DFT results

Compound  Space group  System  Functional  Remark  Result  experiment
NbAs₂  C2/m, #12  C2/m starting geometry  HSE06  -  theoretical E_gap 0.00 eV  band gap = 0 eV (a metal, no gap)
chalcopyrite AgGaS2  I-42d  +3.6% biaxial strain in the (100) plane  SCAN  -  average volume per atom 21.8 A^3/atom  unstrained AgGaS2 (I-42d): volume = 21.30 Å³/atom (diffraction)
C18H4F4N4S4  P-1  at 3 GPa  rVV10  -  reciprocal of the direction-averaged inverse hole effective mass 1.389 m_e  -
SnGe₆S₂Se₅  C2/m, #12  -  vdW-DF2  -  N(E) within ~0.4 eV of EF 0.047 states/eV per atom  -
Bi₂SbSe₄  Imma, #74  -  MS-PBEl  doubtful: it includes the strain energy of another functional's geometry  formation energy from the elements -0.20 eV per atom  -
C₁₂Cl₈N₄O₂  C2/m, #12  -  HSE06+D3(BJ)  -  theoretical minimum vertical band gap 2.059 eV; reciprocal of the direction-averaged inverse hole effective mass 2.072 m_e  -
Ti₂FeIr₂PdAl₂  P4̄m2, #115  -  PET-OMat-S (machine-learned potential)  -  lowest zone-center optical phonon frequency (negative if imaginary) 105.2 cm-1  -
MgSe  R3̄m, #166  -  rev-vdW-DF2  -  reciprocal of the direction-averaged inverse hole effective mass 0.883 m_e  -
AgNi₂IO₆  R3, #146  (0001) biaxial strain, ε∥ = +2%, ε⊥ = 0  HSE06  not the ground state  net magnetic moment μ 0.40 μB per atom  -
ilmenite-type ZnSnO₃  -  under uniaxial strain of +0.5% in the [0001] direction  r2SCAN  -  conduction-band effective mass 0.22 m_e  -
RuGe2  Cmce  -  HSE06  -  N(E) within ~0.4 eV of EF 0.433 states/eV per atom  -
Cd3S2Te  Cm  +4.5% biaxial strain in the (001) plane, other dimensions held  PBE0-1/3  -  theoretical minimum vertical band gap 2.465 eV  -